Calculations on CdZnSe₂ (P3m1) with GGA-PBEsol yield a volume of 25.2 Å^3/atom. Calculations on SbBPAs (R3m) with PBE+D3 yield a theoretical band-gap energy of 0.00 eV. Calculations on wurtzite AlN with B3LYP yield a theoretical band-gap energy of 6.16 eV. When AlN (P63mc) is measured, the band gap is 6.28 eV. Calculations on Li₄AgF₅ (C2/m) (+1.5% (001) biaxial strain) with HSE06@PBE yield a theoretical band-gap energy of 4.75 eV. With r²SCAN, we obtain for a sheet of InSe (+2% biaxial strain in its plane) an ionisation energy of 5.67 eV. With PET-OMAD-S (machine-learned potential), we obtain for Ta₂TiMoC₂ (P3m1) a heat of formation of -0.58 eV atom⁻¹. With HSE06@PBE, we obtain for AlInGa₂O₆ (P3̄m1) a theoretical lowest direct band-gap energy E_dir of 3.573 eV. With GGA-PBE, we obtain for LiInO2 (I41/amd) (+2.4% biaxial strain in the (001) plane) (remark: without LO-TO splitting) a highest Γ-point phonon frequency of 488 1/cm. With rVV10, we obtain for pyrite-type PdS2 (Pa-3) a volume of 18.1 Å^3/atom. In the lab, PdS2 (Pbca) shows a volume of 18.99 Å³/atom (diffraction). Calculations on SiPb (P6₃mc) with vdW-DF yield a density of states within about 0.2 eV of the Fermi energy of 0.083 states/eV per atom. With rigid-ion Morse (force field), we obtain for LiAlZr₂O₆ (P4/mmm) (remark: without LO-TO splitting) a highest Γ-point phonon frequency of 998 1/cm. With GGA-PBEsol, we obtain for GeSi₉ (I4̄) a heat of formation of 0.00 eV atom⁻¹. Calculations on Cd₅HgSe₃Te₃ (Cm) with Stillinger-Weber (force field) yield a volume of 30.8 Å^3/atom. With HSE, we obtain for orthorhombic perovskite BaTiO₃ a theoretical band-gap energy of 3.61 eV. In the lab, BaTiO3 (tetragonal, P4mm) shows a band gap of 3.3 eV. Calculations on InBAl₂P₄ (Pmm2) with GGA-PBEsol yield a theoretical density of 3.333 g/cm^3, a mean nearest-neighbour (NN) spacing of 2.197 Å, a unit-cell parameter a of 3.709 Å, a unit-cell parameter b of 7.600 Å, a length of lattice vector c of 5.364 Å and an average nearest-neighbor distance at the 4-coordinate B site of 2.061 Å. Calculations on Mo₄SeTe₇ (P3m1) (+1% (0001) biaxial strain) with r²SCAN (remark: doubtful) yield an electron effective mass of 0.77 m₀.